Benchmark for C10H26O6P2Sn (P-1)

### Volume
| source | value | notes |
|---|---|---|
| r²SCAN+rVV10 | 9 Å³/atom | calculated |
| lab | 9.46 Å³/atom | 150 K, diffraction |